First-principles data

| compound | space group | functional | remark | result | measured |
|---|---|---|---|---|---|
| NiHf8Si4Te8 | R-3m | r2SCAN | - | max. atomic moment 1.00 μB; magnetisation μ0M 0.00 T; magnitude of the spin polarization at the Fermi level 0.00 %; FM stabilisation energy against the most favourable competing order -22 meV per magnetic atom | - |
| Mg2Hf3N | R3m | r2SCAN | the magnetic order is undecided | max. atomic moment 0.25 μB; magnetisation μ0M 0.07 T; magnitude of the spin polarization at the Fermi level 11 %; FM stabilisation energy against the most favourable competing order 3 meV per magnetic atom | - |
| Mn2GaO6 | Pnnm | r2SCAN | the magnetic order is undecided | max. atomic moment 2.24 μB; magnetisation μ0M 0.00 T; magnitude of the spin polarization at the Fermi level 0.00 %; FM stabilisation energy against the most favourable competing order -4 meV per magnetic atom | - |
| K3Mo2O8 | C2/m | r2SCAN+U | the magnetic order is undecided | max. atomic moment 0.43 μB; magnetisation μ0M 0.05 T; FM stabilisation energy against the most favourable competing order 0.0 meV per magnetic atom | - |
| Fe3O2(BO3) | Pbam | r2SCAN+U | - | max. atomic moment 3.97 μB; magnetisation μ0M 0.00 T; FM stabilisation energy against the most favourable competing order -55 meV per magnetic atom | Fe3O2(BO3) (low-temperature charge-ordered ludwigite, doubled c, Pnma): ordered moment 2.74 μB (for Fe, 10 K, neutron powder diffraction) |
| GdGaAl22Ge6O48 | P1 | r2SCAN | the magnetic order is undecided | max. atomic moment 6.80 μB; magnetisation μ0M 0.10 T; FM stabilisation energy against the most favourable competing order 0.0 meV per magnetic atom | - |
| NaCa3IrO6 | R-3c | r2SCAN | - | max. atomic moment 0.79 μB; magnetisation μ0M 0.00 T | - |
| MgCrZr2N4 | I-4m2 | r2SCAN | - | max. atomic moment 2.65 μB; magnetisation μ0M 0.37 T; magnitude of the spin polarization at the Fermi level 10 %; FM stabilisation energy against the most favourable competing order 58 meV per magnetic atom | - |
| LiNiVO4 | P4122 | r2SCAN | - | max. atomic moment 1.60 μB; magnetisation μ0M 0.00 T; FM stabilisation energy against the most favourable competing order -1 meV per magnetic atom | - |
| LaCo7Hg2 | R3m | r2SCAN | - | max. atomic moment 2.02 μB; magnetisation μ0M 0.94 T; magnitude of the spin polarization at the Fermi level 39 %; FM stabilisation energy against the most favourable competing order 15 meV per magnetic atom | - |
| La4V3SiO16 | P-4m2 | r2SCAN+U | the magnetic order is undecided | max. atomic moment 0.19 μB; magnetisation μ0M 0.03 T; FM stabilisation energy against the most favourable competing order 0.0 meV per magnetic atom | - |
| Ca3V2H4Si2O8 | I41/acd | r2SCAN | the magnetic order is undecided | max. atomic moment 1.37 μB; magnetisation μ0M 0.00 T; FM stabilisation energy against the most favourable competing order 0.0 meV per magnetic atom | - |
| FeSc4V3O16 | P-4m2 | r2SCAN+U | - | max. atomic moment 2.32 μB; magnetisation μ0M 0.00 T; FM stabilisation energy against the most favourable competing order -2 meV per magnetic atom | - |
| FeOs | Pm-3m | r2SCAN | - | max. atomic moment 2.84 μB; magnetisation μ0M 0.00 T; magnitude of the spin polarization at the Fermi level 0.00 %; FM stabilisation energy against the most favourable competing order -125 meV per magnetic atom | - |
| NaMg6Hf6VB28 | P6/m | r2SCAN | - | max. atomic moment 0.80 μB; magnetisation μ0M 0.00 T; magnitude of the spin polarization at the Fermi level 0.00 %; FM stabilisation energy against the most favourable competing order -8.2 meV per magnetic atom | - |
| GdBi3O6 | C2/c | r2SCAN | - | max. atomic moment 6.86 μB; magnetisation μ0M 0.00 T; FM stabilisation energy against the most favourable competing order -1 meV per magnetic atom | - |
| Mg3Mn2Ti5N10 | P2_1/m | r2SCAN | - | max. atomic moment 3.45 μB; magnetisation μ0M 0.00 T; magnitude of the spin polarization at the Fermi level 0.00 %; FM stabilisation energy against the most favourable competing order -17 meV per magnetic atom | - |
| Mg20Sb13 | C2/m | r2SCAN+rVV10 | the magnetic order is undecided | max. atomic moment 0.09 μB; magnetisation μ0M 0.01 T; magnitude of the spin polarization at the Fermi level 14 % | - |
| Mn2Cr5SbO12 | P-1 | r2SCAN+U | - | max. atomic moment 4.10 μB; magnetisation μ0M 0.00 T; FM stabilisation energy against the most favourable competing order -44 meV per magnetic atom | - |
| MnTi3O8 | C2/m | r2SCAN+U | the magnetic order is undecided | max. atomic moment 2.66 μB; magnetisation μ0M 0.23 T; FM stabilisation energy against the most favourable competing order 0.0 meV per magnetic atom | - |
| TcSn15Ge8Si7Te | P1 | r2SCAN | - | max. atomic moment 0.57 μB; magnetisation μ0M 0.00 T; magnitude of the spin polarization at the Fermi level 0.00 %; FM stabilisation energy against the most favourable competing order -7 meV per magnetic atom | - |
| Cu2Ti5O12 | P-1 | r2SCAN+U+rVV10 | the magnetic order is undecided | max. atomic moment 0.72 μB; magnetisation μ0M 0.11 T; FM stabilisation energy against the most favourable competing order 0.0 meV per magnetic atom | - |
| Cr2GeN | Cmcm | r2SCAN | - | max. atomic moment 2.28 μB; magnetisation μ0M 0.00 T; magnitude of the spin polarization at the Fermi level 0.00 %; FM stabilisation energy against the most favourable competing order -122 meV per magnetic atom | - |
| Cu4Ga3OsTe8 | P-4 | r2SCAN | - | max. atomic moment 0.39 μB; magnetisation μ0M 0.00 T; magnitude of the spin polarization at the Fermi level 0.00 %; FM stabilisation energy against the most favourable competing order -6 meV per magnetic atom | - |
| BaSr3Mn2Ti2O12 | P-4m2 | r2SCAN | - | max. atomic moment 2.43 μB; magnetisation μ0M 0.00 T; FM stabilisation energy against the most favourable competing order -26 meV per magnetic atom | - |
| FeIn2GaO6 | R3 | r2SCANh | - | max. atomic moment 3.98 μB; magnetisation μ0M 0.00 T; FM stabilisation energy against the most favourable competing order -4 meV per magnetic atom | - |
| Ba3AgRu2O9 | P6_3/mmc | r2SCAN | - | max. atomic moment 1.27 μB; magnetisation μ0M 0.00 T; magnitude of the spin polarization at the Fermi level 0.00 %; FM stabilisation energy against the most favourable competing order -9 meV per magnetic atom | - |
| CsSr5N10 | Cmmm | r2SCAN+rVV10 | - | max. atomic moment 0.25 μB; magnetisation μ0M 0.00 T; magnitude of the spin polarization at the Fermi level 0.00 % | - |
| EuErRuH6 | F-43m | r2SCAN | 4f moments left out | max. atomic moment 6.66 μB; magnetisation μ0M 0.91 T; magnitude of the spin polarization at the Fermi level 28 %; FM stabilisation energy against the most favourable competing order 22 meV per magnetic atom | - |
| TiWCo6 | P4/mmm | r2SCAN | - | max. atomic moment 1.41 μB; magnetisation μ0M 0.47 T; magnitude of the spin polarization at the Fermi level 89 % | - |
| Al3CrO6 | R3 | r2SCAN+U | - | max. atomic moment 2.42 μB; magnetisation μ0M 0.00 T; FM stabilisation energy against the most favourable competing order -1.6 meV per magnetic atom | - |
| Zr2MnGe2 | P4/mbm | r2SCAN | the magnetic order is undecided | max. atomic moment 3.60 μB; magnetisation μ0M 0.36 T; magnitude of the spin polarization at the Fermi level 42 %; FM stabilisation energy against the most favourable competing order 2 meV per magnetic atom | - |